Computed values

formula  space group  theory  result  experiment
Ge7Ni16Ti6  Fm-3m  GGA-PBEsol  lattice constant a 11.26 angstrom; density 8.081 g/cm3; nearest-neighbor distance averaged over all atoms 2.376 angstrom; minimum distance from Ti to its nearest neighbors 2.664 angstrom; longest Ti bond length in the first coordination shell 3.362 angstrom  a = 11.421 Å (Mg6Cu16Si7 type)
O10Ta3V  Amm2  r²SCAN  formation energy per atom -2.85 eV per atom  -
wurtzite GaN  P6_3mc  PBE0  computed lowest direct bandgap 3.933 eV  band gap = 3.34 eV
Co2HfSi2  I4/mmm  MACE-MPA-0 (machine-learned potential)  formation energy per atom -0.76 eV per atom  -